{"compound": "ferroelectric LiNbO3", "space_group": "R3c", "system": "K substituting for Nb, 12.5% K", "method": "SOGGA11-X", "calculated energy gap between occupied and unoccupied states [eV]": 0.000, "total spin moment ms of the cell [μ_B]": 4, "largest on-site spin moment [μ_B]": 0.782}
{"compound": "MoO2Cl2 (molybdenum(VI) dichloride dioxide)", "space_group": "Pmc21", "system": "two-dimensional (2D) nanosheet, 2 layers", "method": "DFT-HSE06", "EA [eV]": 5.71}
{"compound": "Al2Ni2PtCoMn2", "space_group": "P-4m2", "system": "neutral Al-on-Pt antisite (AlPt), 32-atom cell, from the pure elements", "method": "optPBE-vdW", "remark": "doubtful: it includes the strain energy of another functional's geometry", "ΔEf [eV]": 1.13}
{"compound": "Ba2As", "system": "(100)-oriented film, about 10 Å thick, with Sr for the outermost Ba", "method": "HISS+SOC", "E_vac − EF [eV]": 1.98}
{"compound": "ScZrN2", "space_group": "R-3m", "system": "(11-20) surface, 8.0 Å film", "method": "WC", "E_vac − EF [eV]": 2.00}
{"compound": "ordered Mg0.625Zn0.375O", "space_group": "R-3m", "system": "Cu-for-Mg substitution (CuMg) (site 2 of 3), 6.67% Cu", "method": "PBEsol+DMFT", "largest persistent d-electron local moment in the paramagnet [μ_B]": 0.938, "highest instantaneous on-site magnetic moment of the d electrons [μ_B]": 0.970}
{"compound": "ordered In0.75Ga0.25P", "space_group": "R3m", "system": "Tl-for-In substitution (TlIn) (site 2 of 6), 1 in 18", "method": "r²SCAN+rVV10", "calculated maximum bandgap in the neighbourhood of the Fermi energy [eV]": 0.784, "calculated energy gap between occupied and unoccupied states [eV]": 0.784, "measured": "In0.75Ga0.25P (P63mc): band gap 1.6 eV (nanostructure, 10 K, photoluminescence assigned to band-to-band emission)"}
{"compound": "Zn7S4Te3", "space_group": "R3m", "system": "Cd-for-Zn substitution (CdZn) (site 7 of 7), 1 in 21", "method": "DFT-r2SCAN", "lattice parameter a [Å]": 4.049, "length of lattice vector c [Å]": 69.58, "mean dopant-site bond length (CN = 4) [Å]": 2.733, "relative variation of the volume per atom [%]": 1.117}
{"compound": "Pt8Sb", "space_group": "I4/mmm", "method": "HISS", "density of states N(E) averaged over approximately EF ± 0.4 eV [states/eV per atom]": 0.696}
{"compound": "Sn5Ag", "space_group": "Fmmm", "system": "neutral Ag-on-Sn antisite (AgSn) (site 2 of 3), 24-atom cell, Sn-rich", "method": "TM", "remark": "doubtful: it includes the strain energy of another functional's geometry", "ΔEf [eV]": 0.72}
{"compound": "Pb2RuNaO6", "space_group": "P21/c", "method": "SevenNet-l3i5 (machine-learned potential)", "atomic volume [A^3/atom]": 14.2}
{"compound": "Ti3S5Te", "space_group": "P31m", "method": "HSE06+D3(BJ)", "remark": "doubtful", "calculated energy gap [eV]": 0.28}
{"compound": "Fe2CaSi2(101)", "space_group": "I4/mmm", "system": "10.8 Å film", "method": "DFT-HSE06", "density of states N(E) averaged over approximately EF ± 0.2 eV [states/eV per atom]": 0.264, "spin polarisation of the electronic states near the Fermi level [%]": 44.07, "largest on-site spin moment [μ_B]": 2.659}
{"compound": "cristobalite-type germania", "space_group": "P41212", "system": "Ga-for-Ge substitution (GaGe), 1 in 8", "method": "DFT-PBEsol", "ΔE_sub [eV]": 2.22}
{"compound": "Pd3C", "space_group": "P6322", "method": "PBEsol+DMFT", "calculated energy gap [eV]": 0.00}
{"compound": "CdPb3TeSe3", "space_group": "P4mm", "method": "DFT-HSE06", "atomic volume [A^3/atom]": 29.3}
{"compound": "AlIn3PAs3", "space_group": "Pmm2", "system": "Ga-for-Al substitution (GaAl), 1 in 4", "method": "PBEsol+D3(BJ)", "remark": "doubtful: it includes the strain energy of another functional's geometry", "ΔE_sub [eV]": 0.32}
{"compound": "NiPtCo2Fe2(10-10)", "space_group": "P-3m1", "system": "14.0 Å film", "method": "WC", "density of states N(E) averaged over approximately EF ± 0.2 eV [states/eV per atom]": 0.780, "spin polarisation of the electronic states near the Fermi level [%]": -52.44, "largest on-site spin moment [μ_B]": 2.861}
{"compound": "SrAl4O7", "space_group": "C2/c", "system": "In substituting for Al (site 1 of 2), 1 in 16", "method": "HISS", "calculated maximum bandgap in the neighbourhood of the Fermi energy [eV]": 6.276, "calculated energy gap between occupied and unoccupied states [eV]": 6.276, "measured": "SrAl4O7 (C2/c): optical gap 5.11 eV (powder, doped with 15% Dy3+, combustion synthesis, UV absorption)"}
{"compound": "Ta2CuSb3", "space_group": "P-4m2", "method": "DFT-HSE06", "density of states N(E) averaged over approximately EF ± 0.4 eV [states/eV per atom]": 0.390}
{"compound": "Al5Rh2", "space_group": "P63/mmc", "system": "Cd-for-Al substitution (CdAl) (next to 6 Al and 6 Rh), 1 in 20", "method": "mBEEF", "ΔE_sub [eV]": 1.98}
{"compound": "W4VSi3(100)", "space_group": "I4/mcm", "system": "9.6 Å film", "method": "HSE12s", "density of states N(E) averaged over approximately EF ± 0.2 eV [states/eV per atom]": 0.551}
{"compound": "Cs2RbMnO4", "space_group": "Imm2", "system": "(100) surface, 12.5 Å film", "method": "r²SCAN+rVV10", "ionization potential (IP) [eV]": 3.04}
{"compound": "Ir5Ru(100)", "space_group": "Cmmm", "system": "3.8 Å film", "method": "DFT-PBEsol", "density of states N(E) averaged over approximately EF ± 0.2 eV [states/eV per atom]": 1.863}
{"compound": "cubic perovskite BaNbO3", "space_group": "Pm-3m", "system": "Ta substituting for Nb, 1 in 8", "method": "rSCAN", "remark": "doubtful: it includes the strain energy of another functional's geometry", "ΔE_sub [eV]": -0.21}
{"compound": "SnCdPb2Te4(11-20)", "space_group": "R3m", "system": "8.9 Å film", "method": "MACE-MPA-0 (machine-learned potential)", "surface energy γ [J m-2]": 0.13}
{"compound": "Sn3NiPd2Sc3", "space_group": "P-62m", "method": "BEEF-vdW", "density of states N(E) averaged over approximately EF ± 0.4 eV [states/eV per atom]": 0.420}
{"compound": "In2ScSe4", "space_group": "R-3m", "method": "DFT (LDA)", "remark": "doubtful: it includes the strain energy of another functional's geometry", "E_f [eV/atom]": -0.84}
{"compound": "AlIn4P4Sb(11-20)", "space_group": "Cm", "system": "8.4 Å film", "method": "DFT-PBEsol", "surface energy γ [J m-2]": 0.54}
{"compound": "FeHfB4", "space_group": "Cmmm", "method": "PBEsol+DMFT", "largest persistent d-electron local moment in the paramagnet [μ_B]": 0.220, "highest instantaneous on-site magnetic moment of the d electrons [μ_B]": 1.665}
{"compound": "Al8NbHf3", "space_group": "R3m", "method": "DFT-PBEsol", "density of states N(E) averaged over approximately EF ± 0.4 eV [states/eV per atom]": 0.428}
{"compound": "In2Al5GaSb2As6", "space_group": "Fmm2", "method": "DFT-PBEsol", "direction-averaged hole mass mh (harmonic mean) [m₀]": 0.139, "mixing energy relative to InAl3SbAs3 and InGa3SbAs3 in the Pmm2 structure [meV per atom]": -2.131}